Relaxed structures from a DFT study of Ru on Bi's site in SrBi2Ta2O9 (Cmc21)

They can include metastable forms and reference structures, such as a clean host or a free molecule. Learned potentials proposed many of the starting structures, and made any amorphous part.

A periodic cell (Bi15O72RuSr8Ta16, charge -1), relaxed in DD-RSH-CAM:
112
Lattice="0 0 -11.1166 0 11.1055 -5.5583 12.5713 -2.7764 0" pbc="T T T"
O 1.658 8.321 -15.454
O 10.522 8.343 -15.502
O 6.159 8.595 -15.141
O 8.689 4.52 -14.161
O 3.88 7.329 -14.162
O 0.017 6.68 -14.063
Ta 10.517 4.166 -14.027
Ta 2.066 6.928 -14.011
Sr 0.012 9.739 -14.022
Bi 7.503 6.749 -13.404
Bi 4.996 9.573 -13.441
Bi 4.991 3.87 -13.317
O 1.678 2.733 -12.665
O 10.515 2.725 -12.724
O 2.141 5.473 -12.704
O 10.898 5.511 -12.671
O 1.682 8.276 -12.661
O 10.487 8.275 -12.728
O 6.188 8.156 -12.387
O 6.342 5.35 -12.346
O 6.171 2.533 -12.224
O 8.686 1.018 -11.375
O 8.684 6.569 -11.352
O 3.893 9.326 -11.352
O 0.01 9.947 -11.351
O 0.012 4.386 -11.336
Ta 10.514 6.923 -11.251
Ta 2.063 9.7 -11.25
Sr 12.563 -1.431 -11.231
Ta 10.523 1.366 -11.248
O 3.889 3.602 -11.226
Ta 2.074 4.112 -11.225
Sr 0.002 6.909 -11.243
Bi 5.03 7.194 -10.652
Bi 7.461 -1.057 -10.641
Bi 7.583 4.392 -10.605
Ru 5.081 1.964 -10.461
O 1.978 -0.016 -9.938
O 10.901 0.012 -9.898
O 1.611 2.781 -9.883
O 10.512 2.794 -9.944
O 2.071 5.555 -9.936
O 10.918 5.564 -9.903
O 1.666 8.338 -9.896
O 10.547 8.346 -9.944
O 6.281 0.354 -9.622
O 6.36 5.778 -9.573
O 6.218 8.553 -9.578
O 6.376 3.053 -9.384
O 3.887 1.688 -8.758
O 8.68 -0.996 -8.599
O 8.71 4.573 -8.607
O 0.001 6.675 -8.562
O 3.885 7.301 -8.602
O 12.56 -1.627 -8.511
Ta 10.492 -1.384 -8.467
Ta 2.101 1.386 -8.493
Ta 10.528 4.164 -8.462
Ta 2.062 6.937 -8.47
Sr 0 9.724 -8.467
Sr 0.004 4.146 -8.441
Bi 7.43 1.271 -7.99
Bi 5.062 4.021 -7.888
Bi 7.543 6.777 -7.864
Bi 5.024 9.522 -7.892
O 2.096 -0.06 -7.167
O 10.505 2.725 -7.161
O 2.065 5.508 -7.157
O 10.493 8.272 -7.173
O 10.878 -0.041 -7.103
O 1.744 2.724 -7.114
O 10.915 5.498 -7.113
O 1.657 8.275 -7.119
O 6.317 -0.149 -6.846
O 6.174 2.599 -6.766
O 6.365 5.363 -6.824
O 6.188 8.119 -6.812
O 3.907 3.82 -5.767
O 0.017 4.364 -5.791
O 8.691 6.518 -5.824
O 12.556 7.148 -5.801
O 3.869 9.297 -5.815
O 8.689 0.988 -5.705
Sr 0.017 1.372 -5.71
Ta 10.495 1.357 -5.684
Ta 2.077 4.137 -5.683
Sr 0.006 6.89 -5.679
Ta 10.516 6.918 -5.69
Ta 2.052 9.679 -5.686
Bi 7.557 -1.082 -5.117
Bi 5.002 1.635 -5.078
Bi 7.526 4.391 -5.052
Bi 4.996 7.186 -5.082
O 2.062 0.016 -4.377
O 10.557 2.803 -4.381
O 2.042 5.565 -4.366
O 10.939 0.009 -4.333
O 1.683 2.779 -4.335
O 10.916 5.561 -4.332
O 6.334 0.233 -4.042
O 6.362 5.8 -4.031
O 6.187 2.992 -3.95
O 8.703 -1.014 -3.095
O 0.012 1.138 -2.974
O 3.887 1.76 -3.01
Ta 10.512 -1.381 -2.918
Ta 2.057 1.379 -2.897
Sr 0.008 4.16 -2.909
Bi 7.482 1.237 -2.244
O 2.062 -0.063 -1.605
O 10.901 -0.048 -1.553
O 6.383 -0.266 -1.324

A periodic cell (Bi15O72RuSr8Ta16, charge +1, net moment 4 μB), relaxed in DD-RSH-CAM:
112
Lattice="0 0 -11.1166 0 11.1055 -5.5583 12.5713 -2.7764 0" pbc="T T T"
O 1.669 8.31 -15.458
O 10.56 8.343 -15.489
O 6.136 8.619 -15.14
O 8.697 4.527 -14.152
O 0.026 6.671 -14.053
O 3.887 7.345 -14.145
Ta 10.528 4.163 -14.02
Ta 2.067 6.92 -14.001
Sr 0.007 9.722 -14.03
Bi 7.501 6.724 -13.391
Bi 4.935 9.505 -13.396
Bi 4.99 3.859 -13.314
O 10.535 2.719 -12.719
O 2.193 5.457 -12.7
O 10.899 5.516 -12.676
O 1.682 8.275 -12.666
O 10.483 8.291 -12.728
O 6.188 8.139 -12.358
O 6.353 5.293 -12.341
O 6.044 2.401 -12.128
O 8.692 0.991 -11.395
O 3.894 9.306 -11.354
O 0.018 9.965 -11.367
Sr 12.55 -1.447 -11.26
Ta 10.499 1.358 -11.252
O 0.054 4.389 -11.332
O 8.688 6.545 -11.336
Ta 10.518 6.936 -11.26
O 3.882 3.425 -11.157
Ta 2.02 4.104 -11.22
Sr 12.57 4.14 -11.25
Ta 2.058 9.698 -11.246
Bi 7.385 -1.069 -10.691
Bi 7.636 4.448 -10.55
Bi 5.021 7.165 -10.627
Ru 5.061 1.945 -10.477
O 1.966 -0.029 -9.947
O 10.923 0 -9.904
O 1.579 2.772 -9.887
O 10.518 2.788 -9.948
O 2.12 5.534 -9.939
O 10.935 5.574 -9.915
O 1.683 8.334 -9.903
O 10.516 8.354 -9.937
O 6.154 0.469 -9.824
O 6.205 8.573 -9.588
O 6.403 5.836 -9.545
O 6.338 3.153 -9.352
O 3.899 1.703 -8.984
O 8.66 -0.982 -8.594
O 8.731 4.6 -8.596
O 0.022 6.677 -8.585
O 3.901 7.302 -8.59
Ta 10.446 -1.369 -8.483
O 0.057 1.144 -8.476
Ta 2.025 1.366 -8.504
Ta 10.554 4.178 -8.473
Ta 2.067 6.933 -8.468
Sr 0.006 9.729 -8.471
Sr 0.004 4.154 -8.444
Bi 4.963 9.492 -7.892
Bi 7.477 1.284 -7.822
Bi 5.08 4.106 -7.788
Bi 7.576 6.821 -7.828
O 2.169 -0.06 -7.19
O 10.545 2.743 -7.173
O 2.073 5.503 -7.158
O 10.472 8.29 -7.162
O 10.891 -0.04 -7.129
O 1.832 2.72 -7.132
O 10.923 5.511 -7.12
O 1.666 8.268 -7.127
O 6.304 -0.169 -6.855
O 6.388 5.415 -6.786
O 6.195 8.15 -6.793
O 6.201 2.633 -6.704
O 8.672 1.064 -5.887
O 0.017 4.343 -5.806
O 8.697 6.513 -5.788
O 12.556 7.135 -5.808
O 3.87 9.299 -5.831
Sr 0.006 1.386 -5.709
Ta 10.519 1.369 -5.707
O 3.936 3.856 -5.715
Ta 2.094 4.141 -5.675
Sr 0.013 6.89 -5.681
Ta 10.529 6.912 -5.684
Ta 2.045 9.668 -5.688
Bi 7.51 -1.156 -5.129
Bi 4.986 7.189 -5.069
Bi 4.983 1.65 -5.028
Bi 7.547 4.413 -5.004
O 2.055 0.017 -4.386
O 10.887 0.015 -4.36
O 1.689 2.773 -4.351
O 10.548 2.79 -4.387
O 2.04 5.562 -4.364
O 10.923 5.548 -4.334
O 6.366 0.25 -4.077
O 6.339 5.794 -3.995
O 6.19 2.985 -3.856
O 8.684 -0.93 -3.064
O 12.562 -1.617 -2.99
O 3.882 1.747 -3.017
Ta 10.502 -1.378 -2.917
Ta 2.048 1.375 -2.9
Sr 0.004 4.151 -2.926
Bi 7.516 1.14 -2.317
O 2.041 -0.068 -1.618
O 10.915 -0.035 -1.562
O 1.681 2.733 -1.561
O 6.37 -0.293 -1.378

A periodic cell (Bi15O72RuSr8Ta16, charge +3, net moment 2 μB), relaxed in DD-RSH-CAM with forces of up to 0.23 eV/Å left:
112
Lattice="0 0 -11.1166 0 11.1055 -5.5583 12.5713 -2.7764 0" pbc="T T T"
Bi 7.684 9.249 -16.55
O 10.601 8.372 -15.489
O 1.661 8.345 -15.442
O 6.263 8.484 -15.207
O 3.899 7.332 -14.177
O 8.686 4.537 -14.115
O 0.019 6.7 -14.055
Ta 10.525 4.173 -13.988
Ta 2.046 6.957 -14.002
Sr 0.009 9.764 -14.026
Bi 5.046 3.973 -13.474
Bi 7.516 6.749 -13.46
Bi 4.98 9.464 -13.319
O 10.505 2.739 -12.703
O 1.695 2.76 -12.671
O 2.153 5.504 -12.704
O 10.908 5.531 -12.663
O 1.697 8.317 -12.666
O 10.471 8.286 -12.712
O 6.409 5.301 -12.37
O 6.193 8.075 -12.34
O 5.975 2.509 -12.2
O 3.927 9.342 -11.385
O 8.661 1.049 -11.322
O 0.025 4.446 -11.35
O 8.689 6.447 -11.314
O 0.008 9.968 -11.342
Sr 12.547 -1.436 -11.229
Ta 10.464 1.372 -11.222
O 3.874 3.577 -11.185
Ta 1.912 4.175 -11.223
Sr 0.003 6.974 -11.227
Ta 10.558 6.961 -11.248
Ta 2.079 9.731 -11.245
O 4.708 0.605 -10.797
Bi 7.761 4.537 -10.751
Bi 5.031 7.094 -10.572
Ru 4.912 2.234 -10.532
O 2.013 0.009 -9.922
O 10.916 0.037 -9.884
O 1.55 2.813 -9.906
O 10.523 2.822 -9.939
O 2.084 5.582 -9.938
O 10.926 5.598 -9.894
O 1.716 8.366 -9.9
O 10.498 8.372 -9.937
O 6.272 2.673 -9.571
O 6.392 5.658 -9.604
O 6.248 8.442 -9.511
O 3.833 1.991 -8.864
O 8.649 -1.083 -8.642
O 8.702 4.594 -8.623
O 0.001 6.73 -8.552
Ta 10.437 -1.356 -8.472
O 0.05 1.182 -8.461
Ta 2.031 1.419 -8.489
Ta 10.552 4.181 -8.467
O 3.922 7.303 -8.54
Sr 0.019 9.741 -8.452
Sr 12.55 1.402 -8.42
Ta 2.07 6.971 -8.447
Bi 7.62 6.6 -7.914
Bi 5.011 9.467 -7.768
Bi 7.61 1.187 -7.656
Bi 5.024 4.003 -7.635
O 2.169 -0.012 -7.169
O 10.52 2.758 -7.163
O 2.045 5.528 -7.157
O 10.833 -0.014 -7.109
O 1.758 2.766 -7.102
O 10.853 5.541 -7.098
O 1.659 8.301 -7.122
O 10.543 8.323 -7.147
O 6.316 -0.192 -6.795
O 6.296 2.61 -6.691
O 6.399 5.368 -6.737
O 6.309 8.09 -6.745
O 8.651 1.111 -5.824
O 12.567 1.6 -5.781
O 3.939 3.901 -5.785
O 3.865 9.152 -5.827
O 0.014 9.918 -5.784
Sr 0.011 1.405 -5.71
Ta 10.541 1.396 -5.67
Ta 2.059 4.163 -5.672
O 8.661 6.768 -5.748
Sr 0.011 6.936 -5.675
Ta 10.551 6.917 -5.664
Ta 2.064 9.7 -5.665
Bi 5.027 1.496 -4.96
Bi 7.55 4.327 -4.967
Bi 4.926 7.101 -5.037
Bi 7.536 -1.246 -4.937
O 2.068 0.04 -4.383
O 10.542 2.817 -4.372
O 2.04 5.594 -4.372
O 10.87 0.038 -4.34
O 1.7 2.814 -4.34
O 10.89 5.571 -4.327
O 6.302 0.129 -3.933
O 6.214 2.965 -3.904
O 6.299 5.689 -3.923
O 3.898 1.759 -3.06
O 8.682 -1.012 -3.002
O 0.009 1.187 -3.001
Ta 10.536 -1.372 -2.89
Ta 2.06 1.399 -2.885
Sr 12.567 1.401 -2.918
Bi 7.484 1.12 -2.055
O 2.072 -0.05 -1.604
O 10.896 -0.006 -1.54
O 6.532 -0.462 -1.127
